{"compound": "1T-zirconium diselenide", "method": "r2SCAN+D4", "formation energy [eV per atom]": -1.58}
{"compound": "Sc5Ir3", "space_group": "P63/mcm", "system": "(11-22) surface", "method": "DFT (r2SCAN)", "vacuum work function [eV]": 3.46}
{"compound": "C15 Laves phase Pt2Ba", "method": "DFT (r2SCAN)", "theoretical density [g/cm^3]": 13.74, "energy above the lowest-energy combination of other phases [meV/atom]": -44, "atomization energy per atom [eV per atom]": 5.33, "N(E_F) [per eV per atom]": 0.46}
{"compound": "hexagonal FeInO3", "space_group": "P63/mmc", "method": "r2SCAN+U", "calculated smallest direct gap [eV]": 2.06}
{"compound": "cadmium zinc sulfide CdZn2S3", "space_group": "Cc", "system": "neutral vacancy on the Cd sublattice (V_{Cd})", "method": "r2SCAN+rVV10", "total magnetic moment difference (cell with one vacancy minus perfect cell) [μB]": 0.00}
{"compound": "grumiplucite (HgBi2S4)", "method": "a fit to the RPA's screening (on r2SCAN's bands)", "screening wave vector [Å⁻¹]": 1.23}
{"compound": "ScZrNi2Sn2 intermetallic", "space_group": "R3m", "system": "(01-12) face, spin polarization neglected", "method": "DFT (r2SCAN)", "surface energy per unit area [J m-2]": 1.65}
{"compound": "Y5In2O2", "space_group": "Imma", "method": "r2SCAN+rVV10", "magnetization M [μ_B/atom]": 0.00}
{"compound": "Ra11Bi10 intermetallic", "space_group": "Immm", "method": "r2SCAN+rVV10", "calculated band gap [eV]": 0.00}
{"compound": "Cs2ZrO3 (cesium zirconate)", "space_group": "Cmcm", "system": "(1 1 0) face", "method": "r2SCAN+rVV10", "depth of the conduction band minimum below the vacuum level in semilocal DFT [eV]": -0.94, "semi-local DFT ionization potential (IP) [eV]": 3.47}
{"compound": "Nb4SiC3 MAX phase", "system": "(10-10) face", "method": "RPBE", "adsorption energy of atomic hydrogen at the GGA-RPBE level [eV]": -0.29}
{"compound": "Li3IrO4", "space_group": "Cmmm", "method": "DFT (r2SCAN)", "shear modulus [GPa]": 57, "Young's modulus [GPa]": 144}
{"compound": "hafnium telluride Hf3Te2", "space_group": "I4/mmm", "system": "scheme: MBD-FI, parts: layers", "method": "HSE06 without dispersion (on r2SCAN+D4's structures)", "exfoliation energy E_exf at the HSE06 level with no vdW term [meV/Å²]": 3.1}
{"compound": "Cu2Hg3S4", "space_group": "P21/c", "method": "hybrid DFT (HSE06)", "calculated band gap [eV]": 1.38}
{"compound": "NaSnSbTe3", "space_group": "P3m1", "method": "r2SCAN+rVV10", "theoretical density [g/cm^3]": 5.68, "energy above the lowest-energy combination of other phases [meV/atom]": 0, "atomization energy per atom [eV per atom]": 2.93}
{"compound": "Cu2GeSe2S", "space_group": "Cc", "method": "r2SCAN+rVV10", "shear modulus [GPa]": 32, "Young's modulus [GPa]": 83}
{"compound": "BaSi2O2N2", "space_group": "Pbcn", "expt.": "volume = 13.27 Å³/atom (diffraction)", "method": "DFT (r2SCAN)", "V/N [Å^3/atom]": 13.3}
{"compound": "neodymium manganese silicide NdMnSi", "space_group": "P4/nmm", "method": "DFT (r2SCAN)", "shear modulus [GPa]": 53, "Young's modulus [GPa]": 129}
{"compound": "CdCuAgSiSe4", "space_group": "Pc", "method": "r2SCAN+rVV10", "shear modulus [GPa]": 19, "Young's modulus [GPa]": 51}
{"compound": "Ti3AgN", "space_group": "Cmcm", "method": "DFT (r2SCAN)", "bulk modulus K [GPa]": 154}
{"compound": "double perovskite MnNiNd2O6", "method": "r2SCAN+U", "V/N [Å^3/atom]": 11.4}
{"compound": "Cu16FeMo7O32", "space_group": "P1", "method": "DFT (r2SCAN)", "magnetization M [μ_B/atom]": 0.04}
{"compound": "manganese iron silicide MnFe6Si", "space_group": "Cmmm", "method": "DFT (r2SCAN)", "V/N [Å^3/atom]": 11.6}
{"compound": "anti-B-sesquioxide-type magnesium nitride", "expt.": "Mg3N2 (Ia-3): cohesive energy = 439.58 kcal/mol (0 K); Mg3N2 (body-centred cubic, Ia-3): density = 2.71 g/cm³", "method": "DFT (r2SCAN)", "theoretical density [g/cm^3]": 2.91, "atomization energy per atom [eV per atom]": 3.77}